Calculated properties

TiSiO4 (F-43m) (+3% biaxial strain in the (001) plane, other dimensions held) was studied in PBE0, where its calculated smallest direct gap equals 6.279 eV.
IrO2 (Pa-3) was studied in PET-OMAD-S (machine-learned potential), where its volume equals 9.5 Å³/atom. When IrO2 (P42/mnm) is measured, the volume is 10.68 Å³/atom (diffraction).
ZrCu4ZnAl2 (P4/mmm) was studied in SG4, where its energy of formation equals -0.23 eV/atom.
Al2Ge2O7 (C2/m) was studied in HSE06, where its density equals 4.411 g/cm³, its mean distance to the nearest neighbour equals 1.764 Å, its lattice constant a equals 5.963 Å, its lattice constant b equals 8.286 Å, its lattice constant c equals 4.851 Å and its β of the conventional cell equals 102.2 °.